DFT results

Task: estimate the DFT (r2SCAN) result for cubic barium terbium tantalum oxide (Ba2TbTaO6) in #225.
Answer: d_NN(Ta–O) 1.99 Å, d_NN(Tb–O) 2.25 Å and d_NN(Ba–O) 3.00 Å

Task: estimate the DFT (r2SCAN) result for orthorhombic Ta5Co intermetallic in #65.
Answer: E_form 0.0 eV atom⁻¹

Q: What does DFT (r2SCAN) give for MnPt6Sb in P4/mmm?
A: The d_NN(Mn–Pt) is 2.77 Å, the nearest-neighbour spacing d(Pt–Pt) is 2.77 Å and the d_NN(Pt–Sb) is 2.81 Å.

Task: estimate the r2SCAN + spin-orbit coupling result for tetragonal titanium tin oxide (TiSn2O4) in #135.
Answer: spin-orbit-induced spin splitting in the valence band 0.00 meV, VB spin-splitting coefficient α 0.00 eV Å, CB spin splitting 0.00 meV and spin-splitting coefficient α_CB 0.00 eV Å

Q: What does DFT (r2SCAN) give for tetragonal calcium cobalt nitride (CaCoN) in #131?
A: The electron mass m* in the basal (ab) plane is 5.0 m_e and the electron effective mass along c is 0.099 m_e.

Task: estimate the DFT (r2SCAN) result for Mg2ZrZn4 in Immm.
Answer: width of the hyperbolic region 0.00 eV and average interband contribution to Im(ε) in the 800–2500 nm range 46

Q: What does DFT (r2SCAN) give for orthorhombic Ba6Au5 intermetallic in #71?
A: The d_NN(Ba–Au) is 3.42 Å.

Task: estimate the DFT (r2SCAN) result for monoclinic cesium holmium fluoride (Cs3HoF6) in #12 (remark: 4f levels left out).
Answer: E_above_hull 0.0 meV atom⁻¹ and mass density 4.77 g/cm^3

Task: estimate the r2SCAN+rVV10 result for triclinic C15H12N2O in #2.
Answer: electron effective mass m_n* (density of states) 6.9 m_e, CB effective density of states at 300 K 4.5e+20 cm^-3, energy separation between the two lowest conduction bands 0.23 eV, valence-band hole effective mass 11 m_e, m*_DOS,h 11 m_e and valence-band effective DOS at 300 K 9e+20 cm^-3

Q: What does DFT (r2SCAN) give for Ca2Pd2Ga3 in C2/m?
A: The unsigned quadrupole coupling constant (QCC) of Pd is 144 MHz and the Pd NQR frequency ν_NQR (highest line) is 40.7 MHz.

Task: estimate the r2SCAN+rVV10 shifted to the HSE06 gap result for C12H15ClN2O5 in P-1.
Answer: real part of the refractive index at 589 nm with the electric field 33° off the a axis 1.50, principal refractive index at 589 nm (axis inclined 45° to c) 1.85 and refractive index n at 43° from [010] (λ = 589 nm) 2.04

Task: estimate the r2SCAN+rVV10 result for Ba4BiAsCl2 in P2/m.
Answer: average volume per atom 38 Å3/atom

Q: What does DFT (r2SCAN) give for monoclinic Ti3Nb2Mn intermetallic in #11?
A: The d_NN(Ti–Mn) is 2.70 Å, the nearest-neighbour spacing d(Nb–Nb) is 2.76 Å and the nearest-neighbour spacing d(Ti–Ti) is 2.78 Å.

Task: estimate the DFT (r2SCAN) result for rhombohedral Y4RuCu2In intermetallic in #166.
Answer: partial DOS of Y 4d states at E_F per eV and Y atom 0.58, partial DOS of Ru 4d states at E_F per eV and Ru atom 0.32, partial DOS of Cu 3d states at E_F per eV and Cu atom 0.088, partial DOS of In 5s states at E_F per eV and In atom 0.016 and partial DOS of In 5p states at E_F per eV and In atom 0.22

Task: estimate the DFT (r2SCAN) result for NdCo2Ge2 in I4/mmm.
Answer: second-order elastic constant C11 211 GPa, second-order elastic constant C12 49.9 GPa, second-order elastic constant C13 81.7 GPa, second-order elastic constant C33 176 GPa, second-order elastic constant C44 82.3 GPa and second-order elastic constant C66 74.4 GPa

Task: estimate the DFT (r2SCAN) result for tetragonal YPtGa2Al4 intermetallic in #123.
Answer: theoretical E_g (with SOC) 0.00 eV

Q: What does r2SCAN+rVV10 give for Al2Se3 in P3m1?
A: The average Bader volume of Al is 6.0 Å^3 and the average Bader volume of Se is 34.3 Å^3.

Task: estimate the DFT (r2SCAN) result for rhombohedral TiPd4Al3 intermetallic in #166.
Answer: ε′(633 nm) -7.3 and imaginary permittivity ε″ at 633 nm 19

Q: What does DFT (r2SCAN) give for Hf2Co7 in Fmmm?
A: The bulk resistivity times mean free path along the axis where the product is largest is 19.9 ×10⁻¹⁶ Ω m² and the transport spin polarization is 37 %.

Measurements on Zr2Al3 (Fdd2) find a formation enthalpy of -0.57 eV/atom (Knudsen effusion).
Q: What does DFT (r2SCAN) give for orthorhombic Zr2Al3 intermetallic in #43?
A: The E_form is -0.6 eV atom⁻¹.

Q: What does DFT (r2SCAN) give for hexagonal titanium ruthenium phosphide (TiRuP) in #189?
A: The bare intraband plasma frequency ħω_p is 2.67 eV, the lowest bare plasma energy over all polarisations is 1.93 eV, the lowest bulk plasmon energy is 22.39 eV, the solar absorptance of an opaque sample is 45 %, the luminous transmittance T_lum for a 10 nm thin film is 16 % and the width of the hyperbolic region is 0.00 eV.

Task: estimate the r2SCAN+U result for K2SrNpF8 in Pmmm.
Answer: d_NN(Np–F) 2.21 Å, d_NN(Sr–F) 2.45 Å and d_NN(K–F) 2.58 Å

Q: What does DFT (r2SCAN) give for tetragonal CaMg2In2 intermetallic in #139?
A: The unsigned quadrupole coupling constant (QCC) of Mg is 2.89 MHz, the Mg NQR frequency ν_NQR (highest line) is 0.866 MHz, the electric field gradient (EFG) V_zz at indium nuclei is -5.98 ×10²¹ V/m², the In-site field-gradient asymmetry parameter is 0.00, the unsigned quadrupole coupling constant (QCC) of In is 112 MHz and the In NQR frequency ν_NQR (highest line) is 18.6 MHz.

Task: estimate the DFT (r2SCAN) result for orthorhombic ScZn2Al intermetallic in #38.
Answer: 450 nm reflectance 55 %, 550 nm reflectance 59 %, 633 nm reflectance 59 % and 650 nm reflectance 60 %

Q: What does DFT (r2SCAN) give for Mg3NiAl3Ge2 in P-62m?
A: The d_NN(Ni–Al) is 2.50 Å, the d_NN(Al–Ge) is 2.62 Å and the d_NN(Mg–Ni) is 2.64 Å.

Q: What does DFT (r2SCAN) give for tetragonal Sr2NiRh3Ga4 intermetallic in #115?
A: The second-order elastic constant C11 is 142 GPa, the second-order elastic constant C12 is 69.1 GPa, the second-order elastic constant C13 is 89.8 GPa, the second-order elastic constant C33 is 138 GPa, the second-order elastic constant C44 is 37.1 GPa and the second-order elastic constant C66 is 31.0 GPa.

Task: estimate the DFT (r2SCAN) result for monoclinic Ni7Ir3 intermetallic in #12.
Answer: average Bader volume of Ni 10.1 Å^3 and average Bader volume of Ir 15.9 Å^3

Q: What does r2SCAN+rVV10 give for orthorhombic rubidium potassium gallium antimonide (RbK2GaSb2) in #72?
A: The electric field gradient (EFG) V_zz at rubidium nuclei is -7.75 ×10²¹ V/m², the Rb-site field-gradient asymmetry parameter is 0.22, the unsigned quadrupole coupling constant (QCC) of Rb is 25.0 MHz, the Rb NQR frequency ν_NQR (highest line) is 12.6 MHz, the electric field gradient (EFG) V_zz at potassium nuclei is -2.49 ×10²¹ V/m² and the K-site field-gradient asymmetry parameter is 0.27.

Q: What does hybrid DFT (HSE06) give for trigonal cesium silver gallium bromide (CsAgGa2Br8) in #147?
A: The theoretical smallest direct gap is 3.85 eV and the theoretical E_g (with SOC) is 3.75 eV.

Q: What does DFT (r2SCAN) give for Chevrel-phase TmMo6S8?
A: The interband imaginary permittivity ε″ at 3 eV is 14 and the interband imaginary permittivity ε″ at 5 eV is 12.

Task: estimate the DFT (r2SCAN) result for Zr2PbC MAX phase.
Answer: average volume per atom 19 Å3/atom

Task: estimate the DFT (r2SCAN) result for orthorhombic La2Mg4NiRu intermetallic in #38.
Answer: E_form -0.2 eV atom⁻¹